PtCo2Ti3Ge3 (space group No. 155)
functional: r2SCAN
V/N: 14.3 Å^3/atom

AlAu2Pt (space group No. 140)
functional: r2SCAN
calculated bandgap energy: 0.00 eV

ordered Mg0.2Cd0.8S (space group No. 160), biaxially strained by -3.6% in the (11-20) plane
functional: HSE06
V/N: 24.0 Å^3/atom

Hg2Cd2MgSe5 (space group No. 119), uniaxial [110] strain of -2.4%
functional: HISS
V/N: 28.0 Å^3/atom

LiSeS7 (space group No. 8)
functional: HSE06+D3(BJ)
V/N: 19.9 Å^3/atom

A15 AuTa3, biaxially strained by +1% in the (001) plane
functional: HSE12
mean density of states in a window of roughly ±0.2 eV centred on EF: 0.875 states/eV per atom
energy relative to the unstrained structure: 5.515 meV/atom
average in-plane stress (tensile positive): 4.858 GPa

BiNaSSe (space group No. 160)
functional: PBEsol
bulk elastic modulus: 40 GPa

MoSi2-type PdTi2 (space group No. 139), biaxially strained by -1.5% in the (110) plane
functional: vdW-DF3-opt2
calculated bandgap energy: 0.00 eV

Al2MgB6 (space group No. 166)
functional: BEEF-vdW
V/N: 8.7 Å^3/atom

Zn2CdMgO4 (space group No. 160)
functional: r2SCAN
hole effective mass (harmonic mean over directions): 0.725 m_0

LaPd2Ag3 (space group P6/mmm)
functional: PBEsol
V/N: 19.2 Å^3/atom

Zr3S4Te2 (space group No. 164), biaxially strained by -1% in the (0001) plane
functional: r2SCAN+rVV10
lowest q = 0 optical phonon frequency ν_opt (minus sign if imaginary): 19.55 1/cm

Ca2Mg4Te3S3 (space group C2/m)
functional: LDA
formation energy: -1.39 eV per atom

C7Ge4Si (space group P3m1)
functional: r2SCAN
mean density of states in a window of roughly ±0.4 eV centred on EF: 0.102 states/eV per atom

ordered InSe0.5S2.5 (space group No. 1)
functional: HSE06+D3(BJ)
bulk elastic modulus: 23 GPa

SnAu2BaTe4 (space group No. 23)
functional: HSE06
formation energy: -0.65 eV per atom

ordered Ti3In0.5Ga0.5 (space group No. 187)
functional: SCAN+rVV10
V/N: 16.9 Å^3/atom

AlZnTi (space group No. 187)
functional: HSE06
mean density of states in a window of roughly ±0.2 eV centred on EF: 0.309 states/eV per atom
mean magnitude of the group velocity on the Fermi surface: 4.917 10⁵ m/s
VRH shear modulus G: 89.12 GPa
modulus of elasticity (Hill average): 213.4 GPa
second-order elastic constant C11: 234.0 GPa
second-order elastic constant C12: 71.69 GPa

Ni2Si (dinickel silicide) (space group No. 225)
functional: HSE06
V/N: 12.0 Å^3/atom
experiment: Ni2Si (P63/mmc): volume 10.22 Å³/atom (diffraction)

ordered Ga0.8Al0.2P (space group No. 119)
functional: AM05
remark: doubtful
CBM effective mass: 0.34 m_0

AuCu (space group I41/amd)
functional: r2SCAN+D3(BJ)-ATM
formation energy: -0.02 eV per atom
experiment: AuCu (P4/mmm): formation enthalpy -18 kJ/mol (320 K)

Li3Cl2At (space group No. 44), biaxially strained by -1.2% in the (001) plane
functional: HSE06
calculated bandgap energy: 4.09 eV

MgZn3O4 (space group P-43m)
functional: PBEsol
lowest q = 0 optical phonon frequency ν_opt (minus sign if imaginary): 127.2 1/cm
isotropic average of the lattice thermal conductivity tensor at 300 K: 33.30 W m-1 K-1
isotopically pure lattice thermal conductivity κ_pure at 300 K, averaged over x, y and z: 36.27 W m-1 K-1

CaAgSb (space group F-43m)
functional: B1WC
V/N: 25.3 Å^3/atom
experiment: CaAgSb (Pnma): volume 24.75 Å³/atom (diffraction)

MoNb5CN5 (space group No. 156)
functional: PBEsol
second-order elastic constant C33: 796.2 GPa
second-order elastic constant C44: 195.4 GPa
Voigt-Reuss-Hill Poisson ratio ν_VRH: 0.234
longitudinal sound speed in the polycrystalline material: 8.621 km/s
transverse sound velocity vt of the polycrystalline aggregate: 5.078 km/s
Debye temperature derived from elastic moduli: 762.1 K

GaPV2O8 (space group C2/m), on the lattice of AlGaV2O8
functional: WC
mean density of states in a window of roughly ±0.4 eV centred on EF: 0.385 states/eV per atom
spin polarization around the Fermi energy: 95.92 %
largest on-site spin moment: 0.908 Bohr magnetons

Zn3PbTeSSe2 (space group No. 8)
functional: r2SCAN
CBM effective mass: 0.26 m_0

CdSrSi (space group No. 194)
functional: SCAN
remark: doubtful: it includes the strain energy of another functional's geometry
formation energy: -0.43 eV per atom

Al4CuSi (space group No. 141)
functional: HSE06
remark: doubtful: it includes the strain energy of another functional's geometry
formation energy: -0.02 eV per atom

Ca2PtPd (space group Fm-3m)
functional: PET-OMAD-S (machine-learned potential)
remark: without LO-TO splitting
highest Γ-point phonon frequency: 220 1/cm

ScSeH (space group No. 187)
functional: HSE06
second-order elastic constant C13: 41.11 GPa
second-order elastic constant C33: 219.2 GPa
second-order elastic constant C44: 78.79 GPa
Voigt-Reuss-Hill Poisson ratio ν_VRH: 0.192
longitudinal sound speed in the polycrystalline material: 6.386 km/s
transverse sound velocity vt of the polycrystalline aggregate: 3.945 km/s

Zr3MgSr2N6 (space group No. 12)
functional: r2SCAN
mean interatomic distance between strontium and its 6 nearest neighbouring atoms: 2.574 Å
mean interatomic distance between magnesium and its 6 nearest neighbouring atoms: 2.490 Å